First-principles data

Ga5InN6 (space group R3), Zn substituting for Ga (site 2 of 3), 10% Zn by PBEsol → computed largest E_g near the Fermi energy 1.212 eV, computed E_LUMO − E_HOMO 0.000 eV
WMoS4 (space group P-3m1), neutral vacant S site (site 3 of 4), 36-atom cell by rVV10 → computed largest E_g near the Fermi energy 0.226 eV, computed E_LUMO − E_HOMO 0.153 eV; vs lab value: undoped WMoS4 (alloy, P63/mmc): band gap 1.4 eV (photoluminescence at ambient conditions)
SnSi3 (space group P-3m1) by HSE06 → computed largest E_g near the Fermi energy 0.490 eV, computed E_LUMO − E_HOMO 0.490 eV
ScInSi2O7 (space group C2) by B3LYP → computed largest E_g near the Fermi energy 5.759 eV, computed E_LUMO − E_HOMO 5.759 eV
Al2PAs (space group P3m1), C atom occupying a P lattice site (site 3 of 3), 1 in 12 by PBE → computed largest E_g near the Fermi energy 1.258 eV, computed E_LUMO − E_HOMO 0.000 eV
Ga2Al3Sb5 (space group C2) by mBJ → computed largest E_g near the Fermi energy 1.438 eV, computed E_LUMO − E_HOMO 1.438 eV
MgZn2O3 (space group Cm) by PBEsol+D3 → computed largest E_g near the Fermi energy 1.640 eV, computed E_LUMO − E_HOMO 1.640 eV; vs lab value: MgZn2O3 (alloy, P63mc): band gap 3.99 eV (film, optical transmission)
Bi3SbTe6, neutral vacant Te site (site 1 of 6) in a sheet, 20-atom cell by HSE03 → computed largest E_g near the Fermi energy 0.749 eV, computed E_LUMO − E_HOMO 0.749 eV
cadmium aluminum sulfide (CdAl2S4) (space group I41/amd), Bi atom occupying a Cd lattice site, 1 in 4 by r2SCAN+D3(BJ) → computed largest E_g near the Fermi energy 1.319 eV, computed E_LUMO − E_HOMO 0.000 eV; vs lab value: undoped CdAl2S4 (tetragonal, I-4): band gap 4.2 eV (approximate)
ZrTi3O8 (space group Cmmm), neutral vacant Zr site, 48-atom cell by HSE06 → computed largest E_g near the Fermi energy 2.455 eV, computed E_LUMO − E_HOMO 0.145 eV, largest local magnetic moment (spin contribution) 0.495 μB
HfSnS4 (space group P2/m), La substituting for Hf, under +1.5% of biaxial strain in the (100) plane ({0001} on the underlying hexagonal axes), 1 in 4 by r2SCAN → computed largest E_g near the Fermi energy 0.376 eV, computed E_LUMO − E_HOMO 0.000 eV
CoBi2SnO6 (space group R3), neutral vacant O site (site 2 of 2), 30-atom cell by HSE06 (remark: doubtful) → computed largest E_g near the Fermi energy 1.706 eV